Calculated properties

When ZrMoN2 in P-3m1 is calculated with PBE, the a is 2.970 Å, the length of lattice vector c is 5.848 Å, the ρ_calc is 7.997 g/cm3 and the average nearest-neighbor distance is 2.229 Å.
When CuCrS2 in R3m (+2% biaxial strain in the (0001) plane) is calculated with PBEsol, the a is 3.532 Å, the length of lattice vector c is 17.88 Å, the ρ_calc is 4.635 g/cm3, the average nearest-neighbor distance is 2.268 Å, the shortest bond length from S to its first coordination sphere is 2.180 Å and the maximum distance from S to its first-shell neighbors is 2.484 Å. In the lab, unstrained CuCrS2 (R3m) shows a = 3.481, c = 18.697 Å (300 K, diffraction).